PtPdSi₂ (Pmn2₁), lattice parameters set to PtNiSi₂ values by GGA-PBE → calculated VBM–CBM gap 0.00 eV
wurtzite boron arsenide by PBE+D3 → average high-frequency dielectric constant 9.544
ordered HfSnS₃.₅Se₀.₅ (Cm) by r²SCAN → average volume per atom 23.9 A^3/atom
cubic BaZrO3 (Pm-3m) by GGA-PBE → minimum optical phonon frequency ω_min at the Γ point (imaginary modes negative) 97.57 1/cm, average high-frequency dielectric constant 4.875 [measured: electronic permittivity = 4]
Ce₂RuFeSi₂ (P-4m2) by PET-OMat-S (machine-learned potential) → isotropic shear modulus μ (Hill approximation) 32.83 GPa, Young's modulus E in the Hill approximation 86.24 GPa, elastic stiffness constant C11 158.6 GPa, elastic stiffness constant C12 64.53 GPa, elastic stiffness constant C13 42.74 GPa, elastic stiffness constant C33 101.1 GPa
In₂GaP₂As (Imm2) by GGA-PBEsol → average volume per atom 24.4 A^3/atom
ordered Mg₀.₅Cd₀.₅Sc₂O₄ (F-43m), lattice parameters set to MgCdIn₄O₈ values by r2SCAN+rVV10 → calculated smallest direct gap 3.820 eV
alpha-quartz-type carbon dioxide, under 7.5 GPa pressure by GGA-PBEsol → total (electronic + ionic) dielectric constant 7.8 [measured: CO2 (Pa-3) at ambient pressure: static permittivity = 2.12 (polycrystal, 96% dense, time-domain reflectometry)]
ordered Rb₀.₅K₀.₅AlBr₄ (Cmmm) by HSE06+D3(BJ) → calculated smallest direct gap 3.381 eV
scandium niobate (Cmmm), +1.2% [100]/[001] shear strain by GGA-PBEsol → directional harmonic mean hole mass ⟨1/mh*⟩⁻¹ 2.063 m_e, E_strained − E_unstrained 0.722 meV per atom, stress in shear 1.513 GPa
B1 hafnium monocarbide by GGA-PBE → DOS near EF (about ±0.2 eV) 0.140 states/eV per atom, unscreened plasma energy averaged over polarisation directions 3.550 eV, orientation-averaged ρλ product 27.28 10⁻¹⁶ Ω m²
Ba₂MnNiO₆ (P4/mmm), +1% [110] uniaxial strain, lateral dimensions fixed by revPBE → magnetic moment 0.41 μB/atom
ScMoMnCo (P4mm) by DFT-LDA → DOS near EF (about ±0.2 eV) 1.095 states/eV per atom, Fermi velocity averaged over the Fermi surface 1.684 10⁵ m/s, spin polarisation near the Fermi level 41.05 %, maximum site-projected spin moment 0.712 Bohr magnetons
Na₂Be₃S₄ (P-6m2) by GGA-PBEsol → B0 38 GPa
Al5P2As3 (R3m) by r2SCAN+D3(BJ) → effective mass of electrons 0.33 m_e
ordered Mg₀.₅Zn₀.₅Te (P3m1), +3% (11-20) biaxial strain by GGA-PBEsol → E_strained − E_unstrained 12.21 meV per atom, average in-plane stress (σxx + σyy)/2 (tensile > 0) 2.154 GPa
rutile TiO2 (P42/mnm), -1.2% biaxial strain in the (001) plane by GFN1-xTB (tight binding) → E_strained − E_unstrained 2.128 meV per atom, average in-plane stress (σxx + σyy)/2 (tensile > 0) -3.127 GPa
rock-salt LiCl (Fm-3m), +2% biaxial strain in the (111) plane by GGA-PBE → average volume per atom 17.7 A^3/atom [measured: unstrained LiCl (Fm-3m): volume = 17.00 Å³/atom (diffraction)]
K4CuMnF8 (P4/mmm) by PBE+U → magnetic moment 0.42 μB/atom
dicesium trisulfide (Cmc2₁) by r²SCAN → ρ 3.421 g/cc, average nearest-neighbor distance 2.630 Å, unit cell dimension a 7.721 Å, b lattice parameter 11.14 Å, cell parameter along the c axis 8.167 Å, average first-shell bond length around the S site 2.081 Å [measured: density = 3.47 g/cm³, a = 7.712, b = 10.939, c = 8.111 Å (diffraction, on the paper's own axes)]
Pt2Pd2GeSi3 (Pm), -1.5% uniaxial strain along [001] by GGA-PBEsol → DOS near EF (about ±0.4 eV) 0.249 states/eV per atom, E_strained − E_unstrained 1.806 meV per atom, axial stress under uniaxial loading (tensile positive) -2.394 GPa
Zr₃Mo₄CrN₈ (P3m1), -1.6% uniaxial strain parallel to [0001] by GGA-PBEsol (remark: doubtful) → average volume per atom 10.3 A^3/atom
hafnium ditelluride (P-3m1) by PBE+D3(BJ) → average volume per atom 28.6 A^3/atom
HfV₂O₆ (C2) by GGA-PBE → E_form -2.65 eV atom⁻¹
cadmium gallate (R3m), +1.5% [1-100]/[0001] shear strain by GGA-PBE → effective mass of electrons 0.21 m_e
1T-nickel ditelluride (P-3m1), +2% (0001) biaxial strain by PBE+D3(BJ) → DOS near EF (about ±0.2 eV) 0.525 states/eV per atom, Fermi velocity averaged over the Fermi surface 6.013 10⁵ m/s, E_strained − E_unstrained 7.299 meV per atom, average in-plane stress (σxx + σyy)/2 (tensile > 0) 2.618 GPa
KLaTi2O6 (Amm2), at 4 GPa by MACE-MPA-0 (machine-learned potential) → average volume per atom 11.9 A^3/atom
TaGe (F-43m) by PET-OMat-S (machine-learned potential) → average volume per atom 24.9 A^3/atom
LiBiSe₃ (R-3c) by PET-OMAD-S (machine-learned potential) (remark: without LO-TO splitting) → highest optical phonon frequency at Γ 379 1/cm
YAl₃Ga₂N₆ (P3m1) by GGA-PBEsol → minimum optical phonon frequency ω_min at the Γ point (imaginary modes negative) 79.76 1/cm
PtAgCu2 (P2/m) by GGA-PBEsol → unit cell dimension a 4.503 Å, b lattice parameter 2.764 Å, cell parameter along the c axis 4.735 Å, ρ 12.91 g/cc, average nearest-neighbor distance 2.642 Å, lattice parameter β (conventional cell) 110.1 deg
KMgScN2 (P-4m2), +2.4% uniaxial strain along [001] by AM05 → average volume per atom 19.5 A^3/atom